Calculated properties

the IrCoCdSi(110) surface (P4mm, no. 99) (4.0 Å film) was studied in DFT-r2SCAN, where its calculated electronic band gap equals 0.00 eV.
Within PBE+D3(BJ), a sheet of 3R-MoS2 (R3m) (2 layers) (remark: doubtful) is found to have a conduction-band effective mass of 0.77 m0.
CdTaVO6 (Cm, no. 8) was studied in DFT-PBEsol (remark: doubtful), where its conduction-band effective mass equals 2.64 m0.
Within RPBE, the (010) surface of SiC (Cm) (7.2 Å film) is found to have a DOS near EF (about ±0.2 eV) of 0.219 states/eV per atom.
Within DFT-PBE, a (11-20)-oriented surface of ZnSiN2 (zinc silicon nitride) (P3m1, no. 156) (13.8 Å film) is found to have a nearest-neighbor distance averaged over all atoms of 1.777 Å, a film thickness measured between the outermost atomic centers of 12.97 Å and a closest atom–atom distance of 1.642 Å.
Within DFT-PBEsol, the Ga5P2As3(010) surface (Cm, no. 8) (7.9 Å film) is found to have a γ_surf of 0.74 J/m².
the Hf2Ti2C3N(11-20) surface (R-3m, no. 166) (6.3 Å film) was studied in DFT-PBEsol, where its DOS near EF (about ±0.2 eV) equals 0.397 states/eV per atom.
hexagonal diamond silicon was studied in DFT-PBEsol, where its calculated electronic band gap equals 0.30 eV. Experiment gives Si (P63/mmc) a band gap of 1.2 eV (4-layer polytype, optical transmission).
Within SevenNet-l3i5 (machine-learned potential), a neutral O vacancy in TiSiN2O (Cc) (30-atom cell, from the pure elements) is found to have a ΔEf of 6.21 eV.
A free-standing 2D crystal of HfSnSeS3 was studied in DFT-PBE, where its IP equals 6.42 eV.
Within DFT-r2SCAN, a Ta atom occupying a Hf lattice site (TaHf) (next to 2 C and 4 N) in Hf4CN3 (Cmmm, no. 65) (1 in 16) is found to have a DOS near EF (about ±0.4 eV) of 0.246 states/eV per atom.
Within DFT-r2SCAN, a (010)-oriented surface of NaNO2 (sodium nitrite) (Imm2, no. 44) (8.1 Å film) is found to have a γ_surf of 0.45 J/m².